r²SCAN+D4 predicts that Lu2SiI2 (R-3m) has a calculated lowest direct bandgap of 0.75 eV.

HSE06 predicts that O8 Ta2 Zn3 (#15) has a calculated lowest direct bandgap of 5.40 eV, a density ρ of 7.09 g/cm³ and a formation energy with respect to competing phases of -14 meV atom⁻¹. Experiment gives it a band gap of 4.5 eV (powder, UV-Vis diffuse reflectance).

HSEsol gives Ba3 O6 Se1 (#148) a calculated lowest direct bandgap of 4.96 eV, a bandgap calculated with spin–orbit coupling (SOC) of 4.95 eV, a density ρ of 6.39 g/cm³ and a formation energy with respect to competing phases of -19 meV atom⁻¹.

HSE06 predicts that Mg2TeS (I-42d) has a calculated lowest direct bandgap of 3.40 eV.

HSEsol predicts that Ba2 I2 O2 Zn1 (#12) has a calculated lowest direct bandgap of 4.80 eV, a density ρ of 5.54 g/cm³ and a formation energy with respect to competing phases of 31 meV atom⁻¹.

HSE06 predicts that Bi1 O4 Zr1 (#2) has a calculated lowest direct bandgap of 2.26 eV.

HSE06 gives Hf1 O4 Sn1 (#141) a calculated lowest direct bandgap of 4.27 eV.

HSE06 gives Ca2Cu3SbO6 (R-3c) a calculated lowest direct bandgap of 2.79 eV.